{"compound": "K3H3BrCl2I3", "space_group": "P1", "method": "DFT-LDA", "V/N [Å³/atom]": 33}
{"compound": "CsIrTe2", "space_group": "P63/mmc", "method": "DFT-LDA", "V/N [Å³/atom]": 29}
{"compound": "CoNi2MgC", "space_group": "P4/mmm", "method": "DFT (PBEsol)", "V/N [Å³/atom]": 11}
{"compound": "Ti4PdAu", "space_group": "Cmmm", "method": "EAM (force field)", "remark": "doubtful: it relaxed to a cell whose proportions differ from the given one's by over 8%", "V/N [Å³/atom]": 18}
{"compound": "ScHBrI", "space_group": "R3m", "method": "DFT-LDA", "V/N [Å³/atom]": 20}
{"compound": "Al2NP", "space_group": "Pmc21", "system": "-4.5% uniaxial strain along [010]", "method": "r2SCAN meta-GGA", "V/N [Å³/atom]": 14}
{"compound": "Cu2ZrBi2", "space_group": "P-3m1", "method": "LAK", "V/N [Å³/atom]": 26}
{"compound": "hexagonal close-packed Al", "system": "+0.8% uniaxial strain along [0001]", "method": "HISS", "V/N [Å³/atom]": 16, "expt.": "unstrained Al (Fm-3m): volume 16.60 Å³/atom (diffraction)"}
{"compound": "SiGe", "space_group": "P-4m2", "system": "+2% uniaxial strain along [100]", "method": "DFT-LDA", "V/N [Å³/atom]": 21}
{"compound": "2H-SiC", "space_group": "P63mc", "system": "-1.5% uniaxial strain along [0001]", "method": "r2SCAN meta-GGA", "V/N [Å³/atom]": 10, "expt.": "unstrained SiC (P63mc): volume 10.34 Å³/atom (diffraction)"}
{"compound": "Hg3ZnSeTe3", "space_group": "Cm", "method": "r2SCAN meta-GGA", "V/N [Å³/atom]": 32}
{"compound": "PbNb2O6", "space_group": "C2/m", "method": "r2SCAN meta-GGA", "V/N [Å³/atom]": 15, "expt.": "PbNb2O6 (R3m): volume 13.62 Å³/atom (diffraction)"}